Computed values

wurtzite HgSe / MACE-MPA-0 (machine-learned potential) / volume: 31 Å³ per atom [lab value: HgSe (F-43m): volume = 28.07 Å³/atom (diffraction)]
K3TaNb2O9 [Cmmm] / DFT (LDA) / calculated smallest direct gap: 1.860 eV
CsCl-type LaCd [Pm-3m] / r2SCAN+rVV10 / elastic constant C44: 34.42 GPa / Poisson's ratio (Hill average): 0.313
ScTaO4 [P-4m2], lattice parameters set to AlTaO4 values / DFT-HSE06 / calculated smallest direct gap: 4.654 eV
MoO3 [Cmcm], +2.4% [001] uniaxial strain / rev-vdW-DF2 / lattice constant a: 3.760 Å / lattice constant b: 14.12 Å / lattice constant c: 3.838 Å / density: 4.693 g/cm³ / mean distance to the nearest neighbour: 1.809 Å / shortest distance from Mo to its first shell of neighbours: 1.679 Å [lab value: unstrained MoO3 (molybdite, Pnma): density = 4.71 g/cm³ (299 K, X-ray density)]
Sr2Ag2AsBi [P-6m2] / PET-MAD-S 1.6 (machine-learned potential) (remark: without LO-TO splitting) / top optical phonon: 166 cm⁻¹
15R-SiC / DFT-r2SCAN / volume: 10 Å³ per atom [lab value: SiC (P3m1): volume = 10.34 Å³/atom (diffraction)]
MnZn3SeTe3 [Amm2], under an applied pressure of 4 GPa / DFT (LDA) / net moment: 0.6 μB per atom